| crystal | space group | case | experiment | theory | V/N [Å^3/atom] |
|---|---|---|---|---|---|
| BI3 (boron iodide) | P63/m | at 8 GPa | BI3 (P63/m) at ambient pressure: volume = 38.48 Å³/atom (diffraction) | r2SCAN+D4 | 27.4 |